Cu2TaO4 (No. 91) by r2SCAN => atomic volume 11 Å³/atom
CaTaWC (No. 38) by r2SCAN => atomic volume 19 Å³/atom
CrBF6 (No. 2) by r²SCAN+U => atomic volume 13 Å³/atom
In2HfGeTe6 (No. 11) by r2SCAN => atomic volume 32 Å³/atom
NiBe2 (No. 164) by r2SCAN => atomic volume 8 Å³/atom
Pd5Ag2Si3 (No. 8) by r2SCAN => atomic volume 15 Å³/atom
Ag3(PF6)Te (No. 148) by r2SCAN => atomic volume 16 Å³/atom
Mo4B (P4/mmm) by r2SCAN => atomic volume 14 Å³/atom
Sn3Se5 (No. 12) by r²SCAN+rVV10 => atomic volume 27 Å³/atom
Al2MoO6 (No. 132) by r2SCAN => atomic volume 10 Å³/atom
NiF3 (No. 15) by r²SCAN+U => atomic volume 11 Å³/atom
SrIr2O5 (P-1) by r2SCAN => atomic volume 14 Å³/atom
ScTi9N9 (No. 2) by r2SCAN => atomic volume 10 Å³/atom
NbV2Se3 (No. 63) by r²SCAN+rVV10 => atomic volume 19 Å³/atom
Y2FeS5 (No. 4) by r²SCAN+rVV10 => atomic volume 19 Å³/atom
ScGa2N3 (No. 44) by r2SCAN => atomic volume 12 Å³/atom
MoPt3P5 (No. 14) by r²SCAN+rVV10 => atomic volume 15 Å³/atom
Ca3LaGaSb4 (Cmcm) by r2SCAN => atomic volume 31 Å³/atom
ScGe3N5 (P63/m) by r2SCAN => atomic volume 13 Å³/atom
Ti2GeO5 (No. 74) by r²SCAN+U => atomic volume 12 Å³/atom
ε-Bi2O3 (Pccn), no spin by r²SCAN+rVV10 => atomic volume 17 Å³/atom; vs lab value: Bi2O3 (Pccn): volume = 17.62 Å³/atom (293 K, diffraction)
CrMoF7 (No. 2) by r²SCAN+U+rVV10 => atomic volume 12 Å³/atom
CaVC (No. 2) by r2SCAN => atomic volume 21 Å³/atom
Pd6B (C2/c) by r2SCAN => atomic volume 14 Å³/atom